Relaxed structures from a DFT study of Ba on Nb's site in Nb2O5 (C2/c)

They can include metastable forms and reference structures, such as a clean host or a free molecule. Learned potentials proposed many of the starting structures, and made any amorphous part.

A periodic cell (BaNb47O120, charge -2, atomic moments summing to 0.9 μB), relaxed in r2SCAN:
168
Lattice="-12.7944 0 -0.0595 -3.5454 7.3394 -10.813 -3.5454 -7.3394 -10.813" pbc="T T T"
O -7.746 0.26 -20.273
O -10.347 -0.399 -19.577
O -12.824 0.298 -19.192
O -15.638 -0.305 -18.753
O -11.769 -2.107 -18.258
O -18.128 0.37 -18.165
Nb -12.764 1.301 -17.664
Nb -9.927 -1.178 -17.599
Nb -6.321 -1.151 -17.572
Nb -16.364 1.248 -17.581
O -8.144 -0.485 -17.544
O -14.536 1.972 -17.547
O -10.922 0.389 -16.976
O -17.351 -2.103 -16.921
O -17.35 2.834 -16.925
O -13.395 -0.263 -16.534
O -7.095 -2.743 -16.428
O -7.057 2.161 -16.387
O -9.958 -2.182 -16.06
O -16.323 0.26 -16.036
O -9.921 2.765 -16.041
O -12.453 -2.812 -15.591
O -12.428 2.072 -15.59
O -6.013 -0.407 -15.483
O -15.147 -1.963 -15.234
Nb -13.416 -1.212 -14.989
Nb -10.59 1.2 -14.958
O -8.893 -4.448 -14.873
Nb -10.666 -3.712 -14.903
Nb -7.098 -3.715 -14.903
O -8.821 0.451 -14.904
Nb -7.017 1.147 -14.875
O -15.263 2.902 -14.909
Nb -13.467 3.595 -14.95
Nb -17.037 3.669 -14.892
Nb -16.928 -1.326 -14.831
O -11.622 -0.345 -14.289
O -11.641 4.494 -14.287
O -5.33 -2.832 -14.242
O -5.27 2.136 -14.191
O -14.21 0.286 -13.799
O -14.147 5.118 -13.799
O -14.258 -4.596 -13.674
O -7.814 -2.157 -13.743
O -7.774 2.714 -13.71
O -17.1 -5.184 -13.434
O -10.667 -2.712 -13.376
O -17.038 -0.143 -13.442
O -10.602 2.127 -13.381
O -17.01 4.667 -13.362
O -16.063 -2.43 -13.005
O -13.193 -1.984 -12.942
O -13.134 2.761 -12.899
O -6.752 -4.496 -12.83
O -6.742 0.37 -12.821
O -6.754 5.28 -12.818
Nb -4.801 -3.555 -12.297
Nb -14.356 -3.376 -12.319
Nb -11.436 -6.045 -12.17
Nb -7.814 -6.005 -12.201
O -9.643 -5.336 -12.205
Nb -7.736 -1.197 -12.199
Nb -11.306 -1.121 -12.246
O -9.524 -0.434 -12.197
Nb -14.161 1.25 -12.242
Nb -4.933 1.293 -12.159
O -15.94 2.001 -12.196
Nb -11.303 3.653 -12.221
Nb -7.756 3.717 -12.195
O -9.543 4.429 -12.212
Nb -14.158 6.051 -12.213
Nb -4.951 6.207 -12.122
O -12.311 5.171 -11.671
O -5.916 -2.082 -11.558
O -12.37 0.376 -11.575
O -12.65 -4.582 -11.514
O -5.974 2.825 -11.507
O -15.955 -4.1 -11.355
O -14.882 -0.311 -11.074
O -14.941 4.471 -11.132
O -8.476 -2.691 -11.03
O -8.498 2.165 -11.025
O -8.527 7.086 -11.046
O -11.355 -2.151 -10.757
O -11.33 2.703 -10.651
O -11.399 -7.033 -10.645
O -5.199 -4.571 -10.593
O -4.94 0.301 -10.627
O -4.962 5.153 -10.638
O -13.753 6.582 -10.284
O -7.541 -5.216 -10.183
O -13.924 -2.819 -10.224
O -13.87 2.063 -10.165
O -7.451 -0.36 -10.147
O -7.481 4.532 -10.141
Ba -14.892 -5.964 -10.036
O -10.29 -4.384 -9.559
O -10.286 5.305 -9.57
Nb -12.097 -3.673 -9.516
Nb -8.52 -3.673 -9.483
O -3.881 -1.963 -9.508
Nb -14.896 -1.239 -9.493
Nb -5.671 -1.249 -9.482
O -10.283 0.433 -9.512
Nb -12.066 1.203 -9.491
Nb -8.508 1.174 -9.501
Nb -14.901 3.618 -9.523
Nb -5.688 3.627 -9.466
Nb -12.103 6.046 -9.473
Nb -8.549 6.078 -9.526
Nb -5.754 -6.208 -9.419
O -3.898 2.901 -9.43
O -13.099 -0.343 -8.866
O -6.69 -2.778 -8.816
O -6.697 2.079 -8.819
O -13.071 4.435 -8.829
O -12.893 -5.141 -8.687
O -9.236 -2.116 -8.352
O -3.026 -4.438 -8.259
O -2.843 0.292 -8.308
O -9.219 2.689 -8.33
O -2.756 5.177 -8.3
O -12.023 -2.615 -8.017
O -5.699 -5.159 -7.864
O -5.651 -0.279 -7.937
O -12.057 2.117 -7.925
O -5.673 4.611 -7.931
O -8.218 -4.481 -7.48
O -14.56 -2.056 -7.486
O -14.59 2.786 -7.453
O -8.183 0.359 -7.446
O -11.008 4.412 -6.887
Nb -6.333 -3.612 -6.796
Nb -12.765 -1.173 -6.811
Nb -9.207 -1.187 -6.781
O -10.985 -0.425 -6.766
Nb -6.406 1.25 -6.771
Nb -2.847 1.267 -6.758
O -4.623 1.998 -6.761
Nb -12.8 3.712 -6.797
Nb -9.225 3.709 -6.81
Nb -2.803 -3.615 -6.732
O -4.612 -2.824 -6.672
O -13.817 0.367 -6.157
O -7.424 -2.062 -6.117
O -7.429 2.786 -6.119
O -9.941 -2.743 -5.668
O -3.535 -0.274 -5.594
O -9.968 2.191 -5.588
O -12.767 -2.149 -5.27
O -12.777 2.719 -5.259
O -6.392 0.282 -5.229
O -8.934 -0.338 -4.73
O -2.531 2.075 -4.736
O -2.498 -2.763 -4.634
Nb -13.518 1.15 -4.155
Nb -7.13 -1.265 -4.063
O -11.731 0.446 -4.079
Nb -9.952 1.197 -4.063
O -5.333 -1.96 -4.018
Nb -3.547 -1.246 -4.038
O -1.73 -0.355 -3.372
O -8.18 2.109 -3.401
O -4.259 0.323 -2.913
O -7.186 -0.258 -2.532
O -9.695 0.358 -2.008
O -12.383 -0.447 -1.341
O -2.494 0.372 -0.716

A periodic cell (BaNb47O120, atomic moments summing to 0.9 μB), relaxed in r2SCAN:
168
Lattice="-12.7944 0 -0.0595 -3.5454 7.3394 -10.813 -3.5454 -7.3394 -10.813" pbc="T T T"
O -7.725 0.183 -20.199
O -10.351 -0.395 -19.579
O -12.835 0.277 -19.181
O -15.653 -0.295 -18.773
O -11.791 -2.112 -18.274
O -18.162 0.383 -18.22
Nb -12.788 1.3 -17.664
Nb -9.955 -1.17 -17.617
Nb -6.361 -1.124 -17.631
Nb -16.394 1.279 -17.648
O -14.566 1.981 -17.587
O -8.187 -0.47 -17.534
O -17.384 -2.08 -16.976
O -10.984 0.359 -16.965
O -17.366 2.841 -16.934
O -13.505 -0.286 -16.536
O -7.1 -2.719 -16.423
O -7.092 2.195 -16.378
O -10.002 -2.183 -16.067
O -16.345 0.291 -16.081
O -9.936 2.723 -16.055
O -12.509 -2.818 -15.569
O -12.461 2.047 -15.591
O -6.071 -0.367 -15.526
Nb -13.496 -1.223 -14.998
O -8.882 -4.405 -14.87
Nb -10.656 -3.686 -14.91
Nb -7.082 -3.651 -14.883
O -15.271 -1.983 -14.933
Nb -17.054 -1.228 -14.939
O -8.861 0.442 -14.897
Nb -10.639 1.186 -14.95
Nb -7.082 1.183 -14.871
O -15.266 2.887 -14.909
Nb -17.041 3.636 -14.889
Nb -13.48 3.595 -14.948
O -11.672 -0.372 -14.272
O -11.637 4.473 -14.291
O -5.283 -2.799 -14.204
O -5.258 2.086 -14.186
O -14.227 -4.486 -13.81
O -14.209 0.301 -13.792
O -14.154 5.126 -13.811
O -7.808 -2.135 -13.724
O -7.78 2.713 -13.695
O -17.089 -5.151 -13.416
O -10.672 -2.699 -13.374
O -17.032 -0.287 -13.375
O -10.634 2.112 -13.37
O -17.014 4.638 -13.357
O -13.176 -1.947 -12.949
O -13.153 2.765 -12.886
O -6.782 -4.516 -12.8
O -6.745 0.357 -12.827
O -6.754 5.273 -12.812
O -14.794 -5.082 -12.747
Nb -11.419 -6.115 -12.225
Nb -7.862 -6.069 -12.18
O -9.652 -5.338 -12.245
Nb -5.01 -3.665 -12.165
O -15.952 -2.912 -12.169
Nb -7.75 -1.178 -12.17
Nb -11.282 -1.09 -12.244
O -9.524 -0.394 -12.16
Nb -14.162 1.242 -12.232
Nb -4.946 1.267 -12.162
O -15.956 1.96 -12.19
Nb -11.319 3.649 -12.213
Nb -7.767 3.723 -12.174
O -9.556 4.424 -12.216
Nb -14.168 6.045 -12.21
Nb -4.948 6.171 -12.127
Nb -14.095 -3.223 -11.986
O -12.333 5.176 -11.661
O -12.364 0.38 -11.569
O -12.594 -4.569 -11.508
O -5.972 -2.102 -11.502
O -5.985 2.792 -11.504
O -8.511 -2.709 -11.056
O -14.844 -0.361 -11.058
O -14.93 4.489 -11.118
O -8.515 2.167 -11.016
O -8.538 7.069 -11.046
O -11.46 -2.18 -10.781
O -11.362 -7.047 -10.683
O -4.854 -4.696 -10.656
O -4.94 0.269 -10.626
O -11.344 2.709 -10.64
O -4.969 5.132 -10.638
O -13.77 6.705 -10.307
O -7.529 -5.234 -10.21
Ba -15.032 -5.863 -10.139
O -13.98 -2.859 -10.094
O -7.462 -0.36 -10.132
O -13.886 2.048 -10.147
O -7.493 4.524 -10.138
O -10.317 5.315 -9.568
Nb -5.713 -6.254 -9.473
O -10.253 -4.431 -9.517
Nb -8.462 -3.703 -9.516
Nb -5.667 -1.233 -9.452
O -10.299 0.431 -9.497
Nb -12.071 1.212 -9.474
Nb -8.522 1.177 -9.491
Nb -14.926 3.602 -9.52
Nb -5.703 3.618 -9.457
Nb -12.153 6.061 -9.492
Nb -8.58 6.058 -9.503
Nb -12.004 -3.695 -9.448
O -3.886 -1.972 -9.435
Nb -14.96 -1.106 -9.379
O -3.916 2.884 -9.443
O -12.95 -5.153 -8.753
O -6.7 -2.787 -8.826
O -13.09 -0.349 -8.834
O -6.716 2.073 -8.807
O -13.098 4.459 -8.839
O -9.257 -2.135 -8.409
O -2.999 -4.425 -8.25
O -2.874 0.367 -8.296
O -9.244 2.692 -8.318
O -2.802 5.161 -8.323
O -12.005 -2.637 -7.961
O -5.694 -5.152 -7.939
O -5.646 -0.267 -7.913
O -12.066 2.143 -7.917
O -5.689 4.605 -7.926
O -8.227 -4.504 -7.484
O -14.566 -2.021 -7.455
O -8.187 0.339 -7.444
O -14.611 2.802 -7.446
Nb -6.325 -3.665 -6.818
Nb -9.198 -1.252 -6.832
Nb -12.757 -1.159 -6.773
Nb -6.442 1.247 -6.761
Nb -12.812 3.73 -6.8
Nb -9.244 3.709 -6.799
O -11.023 4.438 -6.807
Nb -2.812 -3.59 -6.725
O -4.628 -2.827 -6.676
O -10.963 -0.445 -6.725
Nb -2.874 1.335 -6.675
O -4.641 2.014 -6.742
O -7.41 -2.091 -6.129
O -13.806 0.387 -6.132
O -7.448 2.789 -6.108
O -9.935 -2.783 -5.691
O -3.523 -0.275 -5.6
O -9.96 2.142 -5.625
O -12.799 2.749 -5.252
O -12.769 -2.153 -5.246
O -6.4 0.265 -5.228
O -8.904 -0.431 -4.784
O -2.539 2.096 -4.721
O -2.487 -2.77 -4.622
Nb -9.857 1.065 -4.169
Nb -7.063 -1.345 -4.096
Nb -13.498 1.174 -4.144
O -5.287 -2.005 -4.012
Nb -3.505 -1.239 -4.037
O -11.711 0.506 -4.046
O -1.718 -0.345 -3.37
O -8.235 2.118 -3.437
O -4.26 0.307 -2.919
O -7.163 -0.279 -2.585
O -9.664 0.339 -2.077
O -12.389 -0.449 -1.345
O -2.479 0.358 -0.709

A periodic cell (BaNb47O120, charge +2, atomic moments summing to 0.8 μB), relaxed in r2SCAN with forces of up to 0.12 eV/Å left:
168
Lattice="-12.7944 0 -0.0595 -3.5454 7.3394 -10.813 -3.5454 -7.3394 -10.813" pbc="T T T"
O -7.697 0.157 -20.206
O -10.336 -0.339 -19.587
O -12.822 0.297 -19.202
O -15.635 -0.295 -18.777
O -11.78 -2.085 -18.303
O -18.138 0.382 -18.225
Nb -16.368 1.261 -17.663
Nb -12.775 1.303 -17.682
Nb -9.927 -1.153 -17.622
Nb -6.338 -1.128 -17.636
O -14.536 2.007 -17.62
O -8.161 -0.458 -17.543
O -17.365 -2.082 -16.981
O -10.968 0.368 -16.969
O -17.385 2.827 -16.983
O -13.49 -0.265 -16.59
O -7.075 -2.719 -16.423
O -7.098 2.191 -16.368
O -9.969 -2.166 -16.073
O -16.318 0.298 -16.087
O -9.92 2.759 -16.077
O -12.489 -2.775 -15.587
O -12.448 2.081 -15.624
O -6.05 -0.374 -15.527
Nb -13.476 -1.182 -15.037
Nb -10.633 1.208 -14.971
O -15.267 2.905 -14.953
Nb -13.481 3.612 -14.952
O -8.858 -4.397 -14.861
Nb -10.626 -3.662 -14.921
Nb -7.04 -3.673 -14.899
O -15.239 -1.964 -14.934
Nb -17.029 -1.231 -14.941
O -8.864 0.441 -14.907
Nb -7.082 1.16 -14.872
Nb -17.055 3.615 -14.945
O -11.665 -0.346 -14.288
O -11.643 4.51 -14.294
O -5.228 -2.84 -14.204
O -5.256 2.086 -14.206
O -14.191 0.328 -13.824
O -14.159 5.142 -13.813
O -7.746 -2.169 -13.695
O -7.782 2.709 -13.709
O -14.438 -4.62 -13.642
O -16.723 -5.15 -13.392
O -10.652 -2.664 -13.388
O -17.032 -0.286 -13.384
O -10.631 2.141 -13.398
O -17.014 4.638 -13.42
O -13.161 -1.95 -12.984
O -15.438 -5.356 -12.855
O -6.635 -4.599 -12.857
O -13.148 2.791 -12.912
O -6.757 5.278 -12.86
O -6.735 0.364 -12.837
Nb -11.266 -1.071 -12.264
Nb -14.156 1.264 -12.258
Nb -11.428 -6.098 -12.219
Nb -7.879 -6.082 -12.187
O -9.645 -5.315 -12.249
Nb -5.037 -3.606 -12.155
O -15.967 -2.882 -12.226
Nb -7.758 -1.15 -12.178
O -9.515 -0.357 -12.189
Nb -4.936 1.288 -12.173
O -15.949 1.982 -12.221
Nb -11.314 3.662 -12.22
Nb -7.769 3.724 -12.196
O -9.551 4.438 -12.231
Nb -14.162 6.049 -12.21
Nb -4.93 6.128 -12.178
Nb -14.126 -3.224 -12.121
O -12.326 5.196 -11.657
O -12.371 0.382 -11.597
O -12.64 -4.574 -11.528
O -5.968 -2.091 -11.473
O -5.987 2.801 -11.521
O -8.512 -2.678 -11.053
O -14.867 -0.356 -11.112
O -14.923 4.49 -11.133
O -8.515 7.09 -11.053
O -8.524 2.189 -11.023
O -11.456 -2.178 -10.811
O -11.364 -7.013 -10.668
O -4.794 -4.71 -10.7
O -11.35 2.71 -10.657
O -4.962 5.12 -10.672
O -4.937 0.298 -10.628
O -7.488 -5.191 -10.252
O -13.779 6.712 -10.286
O -14.022 -2.908 -10.188
O -13.888 2.047 -10.17
O -7.483 4.547 -10.153
Ba -15.003 -5.822 -10.122
O -7.465 -0.34 -10.141
Nb -5.677 -6.311 -9.595
Nb -11.979 -3.751 -9.559
O -10.308 5.331 -9.597
O -10.22 -4.431 -9.531
Nb -8.417 -3.676 -9.525
O -3.907 -1.977 -9.472
Nb -14.959 -1.154 -9.468
O -10.303 0.434 -9.519
Nb -12.084 1.208 -9.496
Nb -8.536 1.198 -9.502
O -3.914 2.885 -9.46
Nb -14.929 3.604 -9.536
Nb -5.706 3.622 -9.466
Nb -12.164 6.066 -9.505
Nb -8.582 6.054 -9.505
Nb -5.663 -1.182 -9.444
O -13.112 -0.378 -8.894
O -12.939 -5.146 -8.77
O -6.681 -2.754 -8.821
O -6.725 2.092 -8.813
O -13.088 4.453 -8.847
O -9.223 -2.166 -8.347
O -2.88 0.317 -8.317
O -9.247 2.705 -8.311
O -2.787 5.155 -8.326
O -3.308 -4.56 -8.212
O -5.633 -5.114 -7.973
O -11.968 -2.679 -8.045
O -5.682 4.635 -7.951
O -5.649 -0.248 -7.885
O -12.076 2.13 -7.936
O -8.06 -4.555 -7.524
O -14.579 -2.123 -7.545
O -14.613 2.785 -7.455
O -8.204 0.367 -7.44
Nb -12.755 -1.301 -6.91
Nb -2.859 -3.649 -6.756
Nb -6.362 -3.529 -6.763
Nb -9.262 -1.185 -6.82
O -11.021 -0.428 -6.804
Nb -6.469 1.266 -6.757
Nb -2.932 1.332 -6.754
O -4.667 2.052 -6.778
Nb -12.809 3.729 -6.824
Nb -9.242 3.74 -6.803
O -11.024 4.451 -6.824
O -4.617 -2.785 -6.642
O -13.786 0.339 -6.212
O -7.413 -2.031 -6.11
O -7.453 2.822 -6.1
O -9.923 -2.732 -5.681
O -3.51 -0.24 -5.601
O -9.975 2.192 -5.592
O -12.777 -2.17 -5.315
O -12.786 2.735 -5.273
O -6.417 0.315 -5.208
O -8.932 -0.366 -4.773
O -2.5 -2.767 -4.677
O -2.493 2.085 -4.745
Nb -13.488 1.031 -4.419
Nb -7.099 -1.291 -4.077
Nb -3.533 -1.248 -4.06
O -11.731 0.465 -4.103
Nb -9.87 1.148 -4.117
O -5.316 -1.969 -4.043
O -1.71 -0.302 -3.388
O -8.261 2.18 -3.412
O -4.269 0.302 -2.924
O -7.175 -0.25 -2.557
O -9.692 0.375 -2.041
O -12.395 -0.479 -1.335
O -2.456 0.346 -0.718

A periodic cell (BaNb19O50, charge -3), relaxed in r2SCAN with forces of up to 0.34 eV/Å left:
70
Lattice="6.3972 -7.3394 0.0298 -7.8231 -2.4465 5.3619 -4.9713 -7.3394 -5.4214" pbc="T T T"
O 0.424 -14.744 -4.669
Nb -0.893 -13.486 -4.19
Nb -3.528 -11.003 -4.039
Ba -3.941 -6.319 -3.952
O -1.636 -10.173 -3.444
O -1.825 -15.006 -3.336
O 2.171 -11.456 -2.927
O -4.164 -9.427 -2.921
O -0.504 -12.593 -2.6
O -7.032 -10.019 -2.558
O -0.702 -7.611 -2.502
O -3.101 -11.848 -2.107
O 3.223 -9.27 -1.896
O -3.178 -7.083 -1.681
Nb -4.267 -13.529 -1.361
O -5.994 -12.583 -1.414
Nb -1.369 -11.09 -1.399
Nb -7.777 -8.483 -1.383
O -5.946 -7.8 -1.409
Nb 2.176 -10.874 -1.266
O 0.366 -10.205 -1.289
Nb -1.439 -6.098 -1.295
O 0.326 -5.301 -1.272
Nb -4.206 -8.632 -1.235
O -8.738 -11.944 -0.828
O 3.783 -6.87 -0.847
O -4.949 -14.996 -0.656
O -2.367 -14.299 -0.68
O -2.358 -9.512 -0.651
O -2.479 -4.57 -0.669
O 1.42 -7.628 -0.272
O -4.939 -5.182 -0.252
O 1.473 -2.734 -0.194
O -4.883 -10.137 -0.125
O -7.7 -9.487 0.129
O -1.372 -2.391 0.058
O -7.701 -14.447 0.151
O -1.324 -12.006 0.158
O -1.339 -7.084 0.261
O -10.107 -10.326 0.473
O 2.406 -5.239 0.618
O -3.888 -12.62 0.664
O -3.886 -2.734 0.748
O -3.921 -7.755 0.754
O -6.704 -11.777 1.24
Nb -8.523 -11.022 1.304
Nb -2.088 -8.67 1.346
Nb 1.414 -8.496 1.329
Nb -4.939 -6.148 1.311
Nb -4.934 -11.157 1.44
O -0.305 -9.376 1.415
O -6.702 -6.883 1.374
Nb -8.531 -6.148 1.417
O -0.316 -4.409 1.391
Nb -2.125 -3.71 1.362
O -3.088 -5.293 1.971
O -3.125 -10.145 2.07
O -9.421 -7.638 2.116
O 0.751 -6.91 2.329
O -5.77 -9.488 2.365
O -5.572 -4.623 2.445
O -2.094 -7.648 2.871
O -8.496 -5.049 2.86
O -4.633 -6.959 3.34
O -4.59 -2.065 3.363
Nb -5.736 -8.465 3.868
O -0.951 -10.238 4.001
Nb -2.727 -6.1 4.023
Nb -5.578 -3.611 4.011
Nb -2.794 -10.822 4.215

A periodic cell (BaNb47O120, charge -3), relaxed in r2SCAN:
168
Lattice="-12.7944 0 -0.0595 -3.5454 7.3394 -10.813 -3.5454 -7.3394 -10.813" pbc="T T T"
O -8.181 -0.056 -20.876
O -10.463 -0.33 -19.574
O -12.917 0.224 -19.126
O -15.679 -0.273 -18.737
O -11.762 -2.104 -18.268
O -18.129 0.337 -17.931
O -8.146 -0.448 -17.662
Nb -9.945 -1.168 -17.637
Nb -12.788 1.225 -17.608
Nb -6.369 -1.221 -17.489
Nb -16.367 1.296 -17.542
O -14.54 1.978 -17.512
O -10.963 0.351 -16.953
O -17.348 -2.109 -16.905
O -17.341 2.871 -16.91
O -7.116 -2.742 -16.411
O -13.461 -0.292 -16.406
O -7.045 2.171 -16.419
O -9.931 -2.171 -16.102
O -9.919 2.677 -16.115
O -16.299 0.297 -15.978
O -12.445 -2.828 -15.589
O -12.43 2.073 -15.562
O -6.076 -0.386 -15.433
O -8.857 -4.442 -14.896
Nb -10.649 -3.699 -14.906
O -15.258 -2.004 -14.897
Nb -13.465 -1.304 -14.87
Nb -17.031 -1.246 -14.893
O -8.831 0.463 -14.912
Nb -10.638 1.169 -14.913
Nb -7.063 1.212 -14.862
O -15.266 2.923 -14.862
Nb -13.473 3.609 -14.918
Nb -7.08 -3.716 -14.847
Nb -17.041 3.71 -14.819
O -11.657 -0.35 -14.283
O -11.627 4.487 -14.274
O -5.289 -2.803 -14.194
O -5.256 2.116 -14.168
O -14.079 -4.475 -13.952
O -14.118 5.13 -13.763
O -7.82 -2.148 -13.735
O -14.21 0.282 -13.732
O -7.776 2.762 -13.726
O -17.07 -5.135 -13.404
O -10.621 -2.725 -13.378
O -10.599 2.147 -13.375
O -17.041 -0.287 -13.334
O -17.037 4.715 -13.325
O -13.113 -2.019 -12.908
O -13.136 2.773 -12.871
O -6.834 -4.493 -12.845
O -6.782 0.375 -12.825
O -6.771 5.322 -12.78
Nb -7.935 -6.015 -12.29
Nb -11.435 -6.082 -12.187
O -9.698 -5.262 -12.232
Nb -14.294 -3.739 -12.227
Nb -4.965 -3.592 -12.16
O -16.031 -2.799 -12.246
Nb -11.434 -1.214 -12.183
Nb -7.847 -1.153 -12.201
O -9.604 -0.447 -12.238
Nb -14.186 1.272 -12.207
Nb -4.965 1.255 -12.157
O -15.981 1.999 -12.185
Nb -11.321 3.672 -12.197
Nb -7.759 3.751 -12.181
O -9.547 4.44 -12.193
Nb -14.152 6.148 -12.219
Nb -4.971 6.306 -11.982
O -14.958 -5.225 -11.551
O -12.318 5.188 -11.642
O -12.4 -4.518 -11.524
O -6.023 -2.085 -11.509
O -12.398 0.377 -11.527
O -6.035 2.76 -11.506
O -14.919 4.559 -11.088
O -8.615 7.094 -11.053
O -8.556 -2.69 -11.025
O -14.901 -0.263 -11.01
O -8.535 2.168 -11.042
O -4.955 -4.653 -10.658
O -4.968 4.951 -10.746
O -11.323 -7.041 -10.649
O -11.349 -2.14 -10.642
O -4.98 0.293 -10.608
O -11.336 2.705 -10.643
O -13.711 6.754 -10.342
O -7.637 -5.228 -10.221
O -13.928 -2.824 -10.198
O -7.503 -0.358 -10.149
O -13.877 2.105 -10.147
O -7.502 4.541 -10.147
Nb -5.959 -6.149 -9.594
Ba -15.365 -6.341 -9.451
O -10.344 -4.415 -9.482
Nb -12.171 -3.743 -9.476
Nb -8.608 -3.648 -9.471
O -3.92 -1.938 -9.485
Nb -14.907 -1.273 -9.493
Nb -5.718 -1.265 -9.481
O -10.296 0.443 -9.488
Nb -12.078 1.188 -9.491
Nb -8.525 1.197 -9.507
Nb -5.672 3.598 -9.481
Nb -14.889 3.658 -9.51
O -10.329 5.292 -9.534
Nb -12.116 6.104 -9.473
Nb -8.591 6.07 -9.538
O -3.877 2.905 -9.384
O -6.715 -2.826 -8.84
O -13.107 -0.341 -8.845
O -6.708 2.064 -8.827
O -13.086 4.5 -8.823
O -13.008 -5.209 -8.69
O -9.226 2.739 -8.369
O -2.888 -4.178 -8.319
O -9.238 -2.147 -8.309
O -2.838 0.303 -8.294
O -2.758 5.28 -8.324
O -5.588 -5.218 -8.025
O -12.101 -2.668 -7.974
O -5.683 4.643 -7.982
O -5.688 -0.29 -7.937
O -12.069 2.151 -7.938
O -8.197 -4.59 -7.506
O -14.586 -1.958 -7.409
O -8.199 0.362 -7.447
O -14.6 2.824 -7.443
Nb -6.363 -3.677 -6.839
Nb -12.771 -1.173 -6.78
O -10.977 -0.439 -6.774
Nb -6.396 1.254 -6.777
Nb -2.82 1.266 -6.752
O -4.609 1.983 -6.755
Nb -12.786 3.703 -6.787
Nb -9.216 3.708 -6.815
O -11.001 4.435 -6.789
Nb -2.801 -3.545 -6.685
O -4.647 -2.873 -6.683
Nb -9.197 -1.168 -6.74
O -7.406 2.803 -6.151
O -7.407 -2.131 -6.144
O -13.795 0.394 -6.127
O -9.916 2.107 -5.732
O -9.945 -2.74 -5.642
O -3.498 -0.282 -5.582
O -6.379 0.256 -5.256
O -12.771 2.726 -5.251
O -12.764 -2.126 -5.222
O -8.891 -0.368 -4.751
O -2.513 2.096 -4.703
O -2.489 -2.757 -4.602
Nb -7.112 -1.284 -4.075
O -11.71 0.481 -4.08
Nb -13.506 1.171 -4.093
Nb -9.935 1.252 -4.12
O -5.303 -1.986 -4.036
Nb -3.54 -1.227 -4.008
O -8.092 2.072 -3.474
O -1.743 -0.322 -3.303
O -4.381 0.347 -3.015
O -7.115 -0.296 -2.543
O -9.626 0.376 -2.105
O -12.382 -0.461 -1.435
O -2.692 0.443 -0.879

A periodic cell (BaNb19O50, charge -3), relaxed in r2SCAN with forces of up to 0.32 eV/Å left:
70
Lattice="6.3972 -7.3394 0.0298 -7.8231 -2.4465 5.3619 -4.9713 -7.3394 -5.4214" pbc="T T T"
Ba -3.689 -6.15 -4.26
Nb -0.777 -13.494 -4.051
Nb -3.541 -11.062 -4.058
O -5.805 -7.295 -4.118
O -1.658 -10.213 -3.426
O -1.855 -15.031 -3.291
O -4.2 -9.443 -2.941
O 1.997 -11.629 -2.817
O -7.098 -10.005 -2.522
O -0.727 -7.628 -2.489
O -0.628 -12.562 -2.435
O -3.19 -11.78 -2.08
O 3.202 -9.347 -1.956
O -3.225 -6.997 -1.791
O -6.041 -12.408 -1.497
Nb -4.338 -13.429 -1.42
Nb -1.417 -11.037 -1.392
Nb -7.831 -8.5 -1.352
Nb 2.142 -6.05 -1.386
O 0.313 -10.162 -1.252
Nb -4.245 -8.54 -1.34
O -6.035 -7.795 -1.312
Nb -1.461 -6.06 -1.308
O 0.36 -5.374 -1.292
Nb 2.121 -10.865 -1.249
O -5.36 -14.815 -0.94
O -8.744 -12.012 -0.857
O -2.421 -9.429 -0.687
O 3.913 -6.952 -0.721
O -2.466 -4.519 -0.651
O -2.553 -14.348 -0.647
O 1.451 -7.687 -0.261
O -4.913 -10.097 -0.183
O -4.955 -5.162 -0.19
O 1.443 -2.803 -0.221
O -7.752 -14.442 0.223
O -1.434 -11.94 0.191
O -7.762 -9.507 0.166
O -1.371 -7.07 0.233
O -1.441 -2.233 0.152
O -10.114 -10.471 0.499
O -3.989 -12.669 0.671
O -3.958 -7.742 0.701
O 2.396 -5.278 0.653
O -3.933 -2.756 0.792
O -6.701 -11.813 1.248
Nb -8.517 -11.069 1.342
Nb -2.115 -8.671 1.28
O -6.75 -6.874 1.314
Nb -4.954 -6.182 1.326
O -0.365 -4.385 1.323
Nb -4.959 -11.085 1.365
Nb 1.416 -8.479 1.377
Nb -8.547 -6.137 1.358
Nb -2.175 -3.705 1.396
O -0.334 -9.335 1.471
O -3.131 -10.168 2.011
O -3.125 -5.287 1.983
O -9.384 -7.618 2.144
O 0.769 -6.818 2.279
O -5.712 -9.507 2.439
O -5.641 -4.654 2.454
O -2.222 -7.632 2.795
O -8.499 -5.079 2.852
O -4.642 -6.992 3.365
O -4.677 -2.074 3.426
Nb -2.658 -6.14 4.047
Nb -5.596 -3.692 4.028
Nb -2.808 -10.923 4.103
O -0.988 -10.264 4.138
